## BeZnCd2SeTe3 (space group Amm2)
HSE06 results
formation energy: -0.59 eV per atom

## LaInSi₂ (space group No. 164)
r²SCAN results
density: 5.411 g/cm³
mean distance to the nearest neighbour: 2.728 Å
lattice constant a: 4.317 Å
lattice constant c: 11.79 Å
mean distance from the In site to its 4 nearest neighbours: 2.695 Å

## Na₃WO₃F₃ (space group No. 146)
Hartree-Fock results
volume: 13.5 Å³ per atom

## rock-salt InN (space group Fm-3m), -2.4% biaxial strain in the (110) plane, other dimensions held
PET-OMAD-S (machine-learned potential) results
remark: without LO-TO splitting
highest zone-center phonon: 368 cm⁻¹
measured: InN (F-43m): highest zone-centre phonon = 457 cm⁻¹ (film, Raman scattering)

## Ba2TlNbO6 (space group Fm-3m)
PBEsol results
remark: doubtful
hole mass (harmonic mean over directions): 0.651 m_e

## SnMo₂CGe₂ (space group No. 119)
HSE06 results
formation energy: 0.54 eV per atom

## CoPt₃ (space group No. 12), +1.2% biaxial strain in the (001) plane
PET-OMat-S (machine-learned potential) results
energy relative to the unstrained cell: 3.839 meV/atom
mean in-plane stress, positive in tension: 3.450 GPa

## beta-Ga₂O₃, -1.2% biaxial strain in the (100) plane
r²SCAN results
calculated smallest direct gap: 3.104 eV
measured: unstrained Ga2O3 (β, C2/m): smallest direct gap = 4.9 eV (ARPES)

## trigonal BaSi2 (space group P-3m1), -1.6% uniaxial strain along [11-20]
MACE-MPA-0 (machine-learned potential) results
volume: 25.5 Å³ per atom
measured: unstrained BaSi2 (P-3m1): volume = 25.20 Å³/atom (diffraction)

## InGa₅N₅Sb (space group No. 156)
r²SCAN results
volume: 14.9 Å³ per atom

## NaScSSe (space group No. 156)
DD-RSH-CAM results
calculated smallest direct gap: 3.890 eV

## YLu₃Ni₄Sb₄ (space group No. 215)
PBEsol results
remark: doubtful: the gap is so narrow that the bands may be inverted
hole mass (harmonic mean over directions): 0.243 m_e

## AgYScAl (space group No. 216)
LDA results
volume: 20.7 Å³ per atom

## Li₂PtO₃ (space group No. 12), at 10 GPa
HSEsol results
calculated band gap: 3.84 eV
measured: Li2PtO3 (C2/m) at ambient pressure: band gap = 2.3 eV (UV-visible reflectance)

## Zr₃CuAl₃Sn₂ (space group No. 189)
PBEsol results
formation energy: -0.47 eV per atom

## HgTe (space group No. 136)
SCAN+rVV10 results
formation energy: -0.09 eV per atom
measured: HgTe (cubic, F-43m): formation enthalpy = -32.2 kJ/mol (298 K)

## ordered Sn₀.₁₂₅Si₀.₈₇₅ (space group No. 146)
PET-OMAD-S (machine-learned potential) results
remark: without LO-TO splitting
highest zone-center phonon: 465 cm⁻¹

## rutile GeO₂, +1.8% shear strain between [001] and [100]
AM05 results
lowest optical phonon at the zone centre (negative if imaginary): 103.3 cm⁻¹

## Pd₃CuAg₂O₆ (space group No. 10)
LDA results
density of states within about 0.4 eV of the Fermi level: 0.434 states/eV per atom

## Mg3HgSe2Te2 (space group P3m1)
PET-OMat-S (machine-learned potential) results
remark: without LO-TO splitting
highest zone-center phonon: 286 cm⁻¹

## KCdTlCl₆ (space group No. 149)
PET-MAD-S 1.6 (machine-learned potential) results
elastic constant C44: 7.48 GPa
Poisson's ratio (Hill average): 0.318
longitudinal speed of sound in a polycrystal: 2.649 km/s
transverse speed of sound in a polycrystal: 1.369 km/s
elastic Debye temperature: 146.0 K

## MoP (space group No. 187)
LDA results
formation energy: -0.78 eV per atom

## LuTiAl₆ (space group No. 123)
SCAN results
remark: doubtful: it includes the strain energy of another functional's geometry
formation energy: -0.42 eV per atom

## Co2FeSi (space group Fm-3m), +0.75% biaxial strain in the (001) plane
r²SCAN+SOC results
magnetic moment: 1.50 μB per atom
measured: unstrained Co2FeSi (Heusler L2_1, Fm-3m): saturation moment per atom = 1.5 μB (low temperature magnetometry)

## Sc₂PtGa₃ (space group No. 156)
HISS results
volume: 17.9 Å³ per atom

## ordered Sn₀.₇₅Ge₀.₂₅Se (space group No. 8), at 1 GPa
r²SCAN results
remark: without LO-TO splitting
highest zone-center phonon: 234 cm⁻¹

## YPt₂Cu₃ (space group No. 44)
r²SCAN results
phonon-limited resistivity at 300 K: 16.1 μΩ cm

## VMoP₂ (space group No. 164)
MACE-MPA-0 (machine-learned potential) results
formation energy: -0.72 eV per atom

## Ti₂AuAgAl₂ (space group No. 187)
SCAN+rVV10 results
formation energy: -0.51 eV per atom

## MoP₂ (space group No. 36), -1% uniaxial strain along [100]
r²SCAN results
remark: without LO-TO splitting
highest zone-center phonon: 535 cm⁻¹

## Cs2LiTlCl6 (space group Fm-3m), +0.5% biaxial strain in the (001) plane
SevenNet-l3i5 (machine-learned potential) results
volume: 30.0 Å³ per atom

## Zr₃TeSe₅ (space group No. 157), on the lattice of Ti3TeSe5
HSE06+D3(BJ) results
calculated band gap: 0.00 eV